Computed values

We ran GGA-PBEsol on FrK2Ag2AuBi2 (C2/m) and found that its volume per atom is 33 Å3/atom.
When Zr<sub>3</sub>N<sub>2</sub> (Immm) is calculated with PET-OMat-S (machine-learned potential), the volume per atom is 15 Å3/atom.
We ran MS1 on ScPt2Si (Cmcm) and found that its volume per atom is 16 Å3/atom.
When Ga<sub>7</sub>AlIn<sub>4</sub>P<sub>6</sub>As<sub>6</sub> (P1) is calculated with GGA-PBEsol, the volume per atom is 23 Å3/atom.
We ran MACE-MPA-0 (machine-learned potential) on NiCo<sub>2</sub>V (R-3m) and found that its volume per atom is 11 Å3/atom.
When Al<sub>2</sub>Au<sub>6</sub>PdNi<sub>7</sub> (C2) is calculated with GGA-PBEsol, the volume per atom is 13 Å3/atom.
We ran GGA-PBEsol on ordered Hf<sub>0.5</sub>Ti<sub>0.5</sub>TaCr (C2/m) and found that its volume per atom is 16 Å3/atom.
When MoMgCaBaO<sub>6</sub> (F-43m) is calculated with PET-MAD-S 1.6 (machine-learned potential), the volume per atom is 13 Å3/atom.
When K<sub>2</sub>FrH<sub>3</sub> (P-3m1) is calculated with r²SCAN, the volume per atom is 26 Å3/atom.
When Fr<sub>2</sub>PoCl<sub>4</sub>Br<sub>2</sub> (I4/mmm) is calculated with r²SCAN, the volume per atom is 36 Å3/atom.
When PtMnF<sub>6</sub> (R-3) is calculated with PET-OMat-S (machine-learned potential) (remark: not the ground state), the volume per atom is 14 Å3/atom. Measurements on it find a volume of 13.30 Å³/atom (diffraction).
When Ga<sub>4</sub>AgCu<sub>3</sub>Pt<sub>8</sub> (Immm) is calculated with PET-OMAD-S (machine-learned potential), the volume per atom is 14 Å3/atom.